Volume: calculated and measured

K2(HF)4(HF2)F (P21/c). Calculations give 11.84 Å³/atom with r2SCAN. In the lab it is 12.23 Å³/atom (diffraction).

BI3 (P63/m). Calculations give 42.51 Å³/atom with r2SCAN, 37.91 Å³/atom with PET-OMat-S+D3(BJ) (machine-learned potential) and 37.22 Å³/atom with rVV10. Experiment gives 38.48 Å³/atom (diffraction).

β-In2Se3 (R-3m). Calculations give 26.51 Å³/atom with r2SCAN, 28.3 Å³/atom with PBE and 24.03 Å³/atom with LDA. Measurements give 27.85 Å³/atom (diffraction).

PdC6N2H18Cl2 (C2/m). Calculations give 9.235 Å³/atom with r2SCAN+rVV10 and 9.352 Å³/atom with rVV10. Measurements give 9.79 Å³/atom (diffraction).

Ba5AlIr2O11 (Pnma). Calculations give 15.78 Å³/atom with r2SCAN. Experiment gives 15.93 Å³/atom (diffraction).

C6H24B2CrN2 (C2/c). Calculations give 7.88 Å³/atom with r2SCAN+rVV10. In the lab it is 8.41 Å³/atom (diffraction).

LiInMo2O8 (P21/c). Calculations give 14.87 Å³/atom with r2SCAN. In the lab it is 14.73 Å³/atom (diffraction).

CsCuO (Cmcm). Calculations give 27.4 Å³/atom with PBE, 27.01 Å³/atom with HSE06 and 23.48 Å³/atom with LDA. In the lab it is 25.60 Å³/atom (diffraction).

C8H5NO8U (C2/c). Calculations give 11.06 Å³/atom with r2SCAN+rVV10. Measurements give 11.72 Å³/atom (298 K, diffraction).

Y4Si2O7S3 (I41/amd). Calculations give 14.52 Å³/atom with r2SCAN. Experiment gives 14.46 Å³/atom (100 K, diffraction).

Mn2(PO4)Cl (Pna21). Calculations give 14.2 Å³/atom with r2SCAN+U. Measurements give 14.10 Å³/atom (diffraction).

TlUF5 (P21/c). Calculations give 16.42 Å³/atom with r2SCAN+U. Experiment gives 16.48 Å³/atom (diffraction).